Simulation summary

In the lab, Cu2HgGeS4 (I-42m) shows a volume of 19.84 Å³/atom (diffraction). At the r²SCAN level, Cu2HgGeS4 [Fmm2] shows a volume of 19.9 Å³/atom.